WP2 (tungsten diphosphide) (#12)
functional: r²SCAN
remark: without LO-TO splitting
top optical phonon: 482 cm-1
experiment: highest zone-centre phonon 508 cm⁻¹ (single crystal, Raman scattering)

ordered HgS0.6Te0.4 (#160)
functional: PET-OMAD-S (machine-learned potential)
remark: without LO-TO splitting
top optical phonon: 273 cm-1

CsKTl2Pb2 (P4mm)
functional: GGA-PBEsol
remark: without LO-TO splitting
top optical phonon: 98 cm-1

MgCd2S2Te (#156), +3% biaxial strain in the (0001) plane
functional: SevenNet-l3i5 (machine-learned potential)
remark: without LO-TO splitting
top optical phonon: 274 cm-1

Pb3Hg2Se3Te2 (#8), on the lattice of Cd3Hg2Se3Te2
functional: PET-OMat-S (machine-learned potential)
remark: without LO-TO splitting
top optical phonon: 171 cm-1

Ca2PdO4 (Cmmm)
functional: r²SCAN
remark: without LO-TO splitting
top optical phonon: 534 cm-1

YScCu2Ge2 (#156), on the lattice of YScAu2Ge2
functional: SevenNet-l3i5 (machine-learned potential)
remark: without LO-TO splitting
top optical phonon: 162 cm-1

ordered NbGa0.5Al1.5 (#166), at 6 GPa
functional: MACE-MPA-0 (machine-learned potential)
remark: without LO-TO splitting
top optical phonon: 567 cm-1

CaGeO3 perovskite (Pnma), +1% uniaxial strain along [001]
functional: GGA-PBEsol
remark: without LO-TO splitting
top optical phonon: 747 cm-1

ZrPd2P2 (P-3m1)
functional: GGA-PBEsol
remark: without LO-TO splitting
top optical phonon: 331 cm-1

Pt2PdGa (Fmmm)
functional: GGA-PBEsol
remark: without LO-TO splitting
top optical phonon: 238 cm-1

NaAuBaSe2 (#13)
functional: MACE-MPA-0 (machine-learned potential)
remark: without LO-TO splitting
top optical phonon: 224 cm-1

Co2PdPt5 (#139), -1.2% uniaxial strain along [001]
functional: GGA-PBEsol
remark: without LO-TO splitting
top optical phonon: 248 cm-1

Mn7S3Te4 (#44)
functional: GGA-PBEsol
remark: not the ground state; without LO-TO splitting
top optical phonon: 305 cm-1

Zr4AlN3 (Pm-3m)
functional: HSE
remark: without LO-TO splitting
top optical phonon: 551 cm-1

Fr2AgAsCl6 (#225), -1.2% biaxial strain in the (001) plane
functional: GGA-PBEsol
remark: without LO-TO splitting
top optical phonon: 266 cm-1